Calculated properties

* SnPbGe2 in P3m1, no. 156: PBE lattice parameter along the a axis 4.448 Å, unit-cell edge length c 7.322 Å, calculated density 6.236 g/cm^3, avg. NN distance rNN 2.716 Å, shortest interatomic contact 2.704 Å
* Ge4SSe2Te in Pm, no. 6: LDA calculated maximum gap around the Fermi energy 0.592 eV, calculated HOMO-LUMO energy gap ΔEHL 0.592 eV
* Nb3MoS8 in Cm, no. 8: PBE+D3(BJ) E_form -1.1 eV atom⁻¹
* B2AsSb in P-4m2, no. 115, Sn dopant on an As site (Sn(As)), 1 in 8: PBE (remark: doubtful: the k-points may have missed a band edge, or a crossing of bands) calculated maximum gap around the Fermi energy 0.875 eV, calculated HOMO-LUMO energy gap ΔEHL 0.000 eV
* NbSe2 in P63/mmc, no. 194, two-dimensional crystal, 3 layers: RPBE density of states within about 0.2 eV of the Fermi energy 0.877 states/eV per atom
* FeNiB2 in Pmn21, no. 31, (100) facet, 6.1 Å film: PBE (remark: doubtful) surface energy σ 3.0 J/m2
* InGa3Se3S in P3m1, no. 156: PBE+D3(BJ) lattice parameter along the a axis 3.789 Å, unit-cell edge length c 15.91 Å
* FeCoPtNi in P4mm: PBE net magnetic moment μ 1.4 Bohr magnetons per atom; vs lab value: FeCoPtNi (alloy, Fm-3m): saturation moment per atom = 1.452 μB (50 K, isothermal magnetization)